Simulation summary

Task: estimate the PBE result for Mg4HgTe5 (space group Imm2, #44).
Answer: density 4.450 g/cm³, mean distance to the nearest neighbour 2.822 Å, lattice constant a 4.637 Å, lattice constant c 6.520 Å and mean distance from the Mg site to its 4 nearest neighbours 2.819 Å

Task: estimate the GFN1-xTB (tight binding) result for WTiMo2S8 (space group P-6m2, #187) (remark: doubtful: it relaxed to a cell whose proportions differ from the given one's by over 8%; without LO-TO splitting).
Answer: highest zone-center phonon 439 cm⁻¹

Q: What does PBE give for SnSi5C2 (space group Cm, #8)?
A: The density of states within about 0.2 eV of the Fermi level is 0.089 states/eV per atom.

Q: What does PBEsol give for Y2Mn2O7 (space group Fd-3m) (-2.25% uniaxial strain along [001])?
A: The volume is 10.8 Å³ per atom.
In the lab, unstrained Y2Mn2O7 (Fd-3m) shows a volume of 11.03 Å³/atom (diffraction).

Task: estimate the revPBE+D3(BJ) result for InAlO3 (space group R32) (+0.5% biaxial strain in the (0001) plane).
Answer: calculated smallest direct gap 2.603 eV

Q: What does PBE give for Li2RhAl (space group F-43m, #216)?
A: The density of states within about 0.2 eV of the Fermi level is 0.328 states/eV per atom and the mean Fermi velocity is 7.887 10⁵ m/s.

Task: estimate the PBEsol result for a 2D sheet of GeSb2STe3.
Answer: formation energy -0.13 eV per atom

Q: What does r²SCAN give for Y3AlO6 (space group Cm, #8) (-1.2% biaxial strain in the (001) plane)?
A: The calculated band gap is 4.62 eV.